Calculated properties

HSE12 predicts that calcium replacing barium in Al₄BaGa₃ (P4/mmm) (1 in 4) has a density of electronic states g(E) within roughly 0.4 eV on either side of the Fermi level of 0.204 states/eV per atom.
HISS+SOC gives the (1 0 0) surface plane of Mg₂O₃Sr (Immm) (8.3 Å film) an ionization potential (IP) of 5.55 eV.
HSE06 hybrid DFT gives the (112̄0) surface plane of BaS₃Sc₂ (P3̄m1) (7.6 Å film) a density of electronic states g(E) within roughly 0.2 eV on either side of the Fermi level of 0.449 states/eV per atom.
DFT (PBEsol) predicts that Cu₂S₃Sn (Cmc2₁) has a formation energy of -0.36 eV/atom. In experiments on Cu2S3Sn (Cc), the formation enthalpy is -264 kJ/mol (from its formation enthalpy from sulphides).
DFT (PBEsol) gives Ir2AuZn3 (P4/mmm) a formation energy of -0.17 eV/atom.
HSE06 hybrid DFT predicts that gallium replacing cadmium in CdPb₃S₂Te₂ (Pm) (1 in 4) (remark: doubtful: it includes the strain energy of another functional's geometry) has a substitution energy E_sub of 0.66 eV.
HSE06 hybrid DFT gives a neutral O interstitial in BaPtSnGe2 (I4mm) (25-atom cell, from the pure elements) (remark: doubtful: it includes the strain energy of another functional's geometry) a defect formation enthalpy ΔH_f of -2.09 eV.
HISS gives a neutral ruthenium vacancy (next to 1 Al and 7 Ti) in AlRu₆Ti₅ (Immm) (24-atom cell) (remark: doubtful: the average over energy may be far from the value at the Fermi level itself, and can even change the other way) a density of electronic states g(E) within roughly 0.4 eV on either side of the Fermi level of 0.352 states/eV per atom.
MS-B86bl gives nickel replacing gold in AgAuHf (P4/nmm) (1 in 8) a density of electronic states g(E) within roughly 0.4 eV on either side of the Fermi level of 0.424 states/eV per atom.
MS-B86bl gives IrLa₃Ni₂Zn₃ (P6̄) a formation energy of -0.43 eV/atom.
optB88-vdW gives the (001) surface of beta-OsP4 (P-1) (11.7 Å film) an ionization potential (IP) of 5.18 eV.
DFT (PBEsol) predicts that InCu5Ga2 (I4/mmm) has a density of electronic states g(E) within roughly 0.4 eV on either side of the Fermi level of 0.237 states/eV per atom and a maximum zone-centre vibrational frequency of the computational cell of 244.8 1/cm.